DFT results

InSi₂TaO₈ in I4̄m2, tetragonal / HSE / calculated smallest direct gap: 5.478 eV
Ga-Ni-Al compound GaNi₂Al in Fm3̄m, cubic / r²SCAN (remark: without LO-TO splitting) / highest zone-center phonon: 314 cm-1
cadmium zinc aluminum oxide (CdZnAl₄O₈) in Cm, monoclinic / PBE+D3(BJ) (remark: doubtful: it includes the strain energy of another functional's geometry) / formation energy: -2.42 eV/atom
hexagonal La2O3 in P-3m1, -2.4% biaxial strain in the (0001) plane / PBE+D3(BJ) / energy relative to the unstrained cell: 14.52 meV/atom / mean in-plane stress, positive in tension: -6.030 GPa
w-BN in P63mc, -2.4% uniaxial strain along [11-20], other dimensions held / GGA-PBE / lowest optical phonon at the zone centre (negative if imaginary): 472.9 cm⁻¹ / mean electronic relative permittivity: 4.602 [expt.: unstrained BN (F-43m): electronic permittivity = 4.46]
V₆SiAs in Pm3̄, cubic / r²SCAN / lattice constant a: 4.698 Å / density: 6.543 g/cm³ / mean distance to the nearest neighbour: 2.385 Å / shortest distance from Si to its first shell of neighbours: 2.617 Å / longest distance from Si to its first shell of neighbours: 2.617 Å
chromium vanadium oxide (CrV₃O₆) in R3, rhombohedral / revPBE / magnetic moment: 0.12 μB/atom
La2TeI2, sheet / PW91 / density of states within about 0.2 eV of the Fermi level: 0.403 states/eV per atom